Computed values

When a Si_Ge center in GeC7 (P-43m) (1 of 8 replaced) is calculated with HSE06@PBE, the theoretical widest gap near the Fermi level is 3.534 eV and the theoretical gap between filled and empty levels is 3.534 eV.

We ran DFT-HSE06 on a neutral O vacancy (next to 1 Sb) in Na2LiSbO4 (P-6m2) (under -1% of biaxial strain in the (0001) plane (on the ordered crystal's own axes), 32-atom cell) (remark: doubtful) and found that its theoretical widest gap near the Fermi level is 0.800 eV.

When MgCd5Te6 (P3m1) is calculated with DFT-PBEsol, the theoretical widest gap near the Fermi level is 0.857 eV and the theoretical gap between filled and empty levels is 0.857 eV.

When NaAsF6 (R-3) is calculated with HSE06@PBE, the theoretical widest gap near the Fermi level is 7.586 eV and the theoretical gap between filled and empty levels is 7.586 eV.

We ran DFT-PBEsol on a neutral Ge_Si center (4-fold site) in ordered Ge0.5Si2.5N4 (R-3m) (periodic cell with 28 atoms) and found that its theoretical widest gap near the Fermi level is 2.465 eV and its theoretical gap between filled and empty levels is 2.465 eV.

We ran DFT-HSE06 on a neutral V_Se center (next to 6 Sb) in BiSb3Se3Te3 (Cm) (periodic cell with 30 atoms) and found that its theoretical widest gap near the Fermi level is 0.531 eV and its theoretical gap between filled and empty levels is 0.531 eV.

When a neutral Pb vacancy (site 2 of 4) in Pb4SnSe2Te3 (Cm) (30-atom cell) is calculated with DFT-PBEsol, the theoretical widest gap near the Fermi level is 0.629 eV and the theoretical gap between filled and empty levels is 0.000 eV.

When Ge7Si3 (R3m) is calculated with DFT-PBE, the theoretical widest gap near the Fermi level is 0.204 eV and the theoretical gap between filled and empty levels is 0.204 eV.

We ran DFT-r2SCAN on a neutral Ti_i center in TiSn3S8 (R-3m) (periodic cell with 24 atoms) and found that its theoretical widest gap near the Fermi level is 0.724 eV and its theoretical gap between filled and empty levels is 0.000 eV.

We ran DFT (LDA) on a Cl_Se center (site 1 of 2) in W3MoS4Se4 (Pmm2) (1 of 8 replaced) and found that its theoretical widest gap near the Fermi level is 0.671 eV and its theoretical gap between filled and empty levels is 0.000 eV.

When a vanadium-for-Mo substitution in ordered W0.5Mo0.5Se2 (P-6m2) (-1.2% biaxial strain in the (0001) plane, 1/4 doping) is calculated with DFT (LDA) (remark: doubtful), the theoretical widest gap near the Fermi level is 0.661 eV. When W0.5Mo0.5Se2 (monolayer, P63/mmc) is measured, the optical gap is 1.65 eV (monolayer, 12 K, photoluminescence).

When a S_N center (site 1 of 2) in beta-Si3N4 (1 of 16 replaced) is calculated with DFT-PBE, the theoretical widest gap near the Fermi level is 3.248 eV and the theoretical gap between filled and empty levels is 0.000 eV. In experiments on undoped Si3N4 (amorphous), the band gap is 5.0 eV (approximate value).

When a neutral Al_P center in cubic AlP (periodic cell with 32 atoms) is calculated with HSE03, the theoretical widest gap near the Fermi level is 0.435 eV, the theoretical gap between filled and empty levels is 0.000 eV and the largest spin moment on one atom is 0.186 μB. As measured, undoped AlP (F-43m) has a band gap of 2.45 eV (300 K, indirect absorption edge).

We ran r²SCANh on a neutral V_S center in LuSH (P4/nmm) (periodic cell with 24 atoms) and found that its theoretical widest gap near the Fermi level is 1.031 eV and its theoretical gap between filled and empty levels is 0.000 eV.

We ran DFT-PBE on a neutral Se_Mg center in ordered Mg0.5Cd0.5Se (P3m1) (periodic cell with 36 atoms) and found that its theoretical widest gap near the Fermi level is 0.826 eV and its theoretical gap between filled and empty levels is 0.826 eV.

When zinc blende AlAs is calculated with SCAN, the theoretical widest gap near the Fermi level is 1.787 eV and the theoretical gap between filled and empty levels is 1.787 eV. Experiment gives it a band gap of 2.2 eV (zinc blende, 300 K).

When ordered CdS0.5Se0.5 (P3m1) is calculated with DFT-r2SCAN, the theoretical widest gap near the Fermi level is 1.151 eV and the theoretical gap between filled and empty levels is 1.151 eV.

We ran DFT-r2SCAN on N substituting for C in zinc-blende SnC (F-43m) (6.25% N) and found that its theoretical widest gap near the Fermi level is 0.676 eV and its theoretical gap between filled and empty levels is 0.000 eV.

When a neutral Mo_W center in a sheet of ordered W0.5Mo0.5S2 (periodic cell with 36 atoms) is calculated with PBE0, the theoretical widest gap near the Fermi level is 2.909 eV and the theoretical gap between filled and empty levels is 2.909 eV.

When a neutral Ga_i center in GaAs (I-4m2) (biaxially strained by -3% in the (001) plane, cell of 32 atoms) is calculated with DFT-PBEsol, the theoretical widest gap near the Fermi level is 0.582 eV and the theoretical gap between filled and empty levels is 0.000 eV. As measured, undoped GaAs (phase not stated) has a band gap of 1.4 eV (direct, absorption edge).

We ran DFT-PBEsol on Sb substituting for Ti in TiSiC2 (P63mc) (25% Sb) and found that its theoretical widest gap near the Fermi level is 0.679 eV and its theoretical gap between filled and empty levels is 0.000 eV.

When a Cu_Zn center in ordered Mg0.75Zn0.25O (P4/mmm) (1 of 4 replaced) is calculated with PBEsol0 (remark: doubtful), the theoretical widest gap near the Fermi level is 3.512 eV.

When Bi substituting for V in HfVO4 (Pmn21) (1 in 4) is calculated with PBEsol+U, the theoretical widest gap near the Fermi level is 1.145 eV and the theoretical gap between filled and empty levels is 1.145 eV.

When a F_O center in GaAlO3 (R3c) (with 16.7% fluorine) is calculated with DFT (LDA), the theoretical widest gap near the Fermi level is 2.168 eV and the theoretical gap between filled and empty levels is 0.000 eV. Experiment gives GaAlO3 (alloy, R-3c) a band gap of 6.45 eV (film, XPS energy-loss onset).

We ran HSE06@PBE on BeO (P4_2/mnm) and found that its theoretical widest gap near the Fermi level is 9.056 eV and its theoretical gap between filled and empty levels is 9.056 eV. Experiment gives BeO (wurtzite, P63mc) a band gap of 10.6 eV.

We ran DFT-HSE06 on CdMg2O3 (I-4m2) and found that its theoretical widest gap near the Fermi level is 2.935 eV and its theoretical gap between filled and empty levels is 2.935 eV.

When a neutral As_Al center (site 2 of 4) in GaAl4As3Sb2 (Cm) (periodic cell with 30 atoms) is calculated with HSE06@PBE, the theoretical widest gap near the Fermi level is 1.006 eV and the theoretical gap between filled and empty levels is 1.006 eV.

We ran DFT-PBE on a neutral O interstitial in Cu2ScGaO4 (P-3m1) (32-atom cell) (remark: doubtful: the moment doesn't fit the electron count, so bands are partly filled on this k-mesh) and found that its theoretical widest gap near the Fermi level is 0.214 eV and its theoretical gap between filled and empty levels is 0.000 eV.

When HfTi3O8 (Immm) is calculated with DFT-PBE, the theoretical widest gap near the Fermi level is 1.990 eV and the theoretical gap between filled and empty levels is 1.990 eV.

When a P_Se center in WSeTe (P-6m2) (1 of 8 replaced) is calculated with rev-vdW-DF2, the theoretical widest gap near the Fermi level is 0.390 eV and the theoretical gap between filled and empty levels is 0.000 eV.

We ran HSE06@PBE on a neutral O_i center in GaAl5N6 (Cm) (periodic cell with 36 atoms) and found that its theoretical widest gap near the Fermi level is 4.766 eV and its theoretical gap between filled and empty levels is 4.766 eV.

We ran DFT-HSE06 on a Zn_Ga center (4-fold site) in InGa2AlO6 (Cm) (1 of 8 replaced) and found that its theoretical widest gap near the Fermi level is 2.834 eV, its theoretical gap between filled and empty levels is 0.407 eV, its net spin moment of the cell is 1 μB and its largest spin moment on one atom is 0.573 μB.